Simulation summary

Mg2O4Ti (Imma, orthorhombic); HSE06; atomic volume 10.7 Å³ per atom
Au8F6S (R-3, rhombohedral); TM; heat of formation -0.43 eV per atom
Sc2RuPt (P4/mmm); HSE06; elastic tensor component C33 297.3 GPa; elastic tensor component C44 68.58 GPa; isotropic Poisson ratio (VRH) 0.279; longitudinal wave speed cL in a polycrystal 5.272 km s⁻¹; polycrystalline transverse sound velocity 2.919 km s⁻¹; Debye temperature derived from elastic moduli 377.9 K
AlBiHRb (P3m1, trigonal); r2SCAN; atomic volume 28.2 Å³ per atom
AgScZn2 (F-43m, cubic); PBEsol; heat of formation -0.28 eV per atom
K2Li2SnTe4 (Fmm2, orthorhombic); r2SCAN; a 12.37 Å; b-axis length 12.51 Å; c 7.506 Å; theoretical density 4.125 g/cm³; average distance from each atom to its closest neighbor 2.962 Å; minimum distance from Sn to its nearest neighbors 2.765 Å
zinc blende AlN, +1.5% uniaxial strain along [111], other dimensions held; HSE06; theoretical lowest direct bandgap 5.377 eV [experiment: AlN (F-43m): smallest direct gap = 5.93 eV (film, spectroscopic ellipsometry)]
Ga5PSb4 (Imm2, orthorhombic); r2SCAN; theoretical lowest direct bandgap 0.340 eV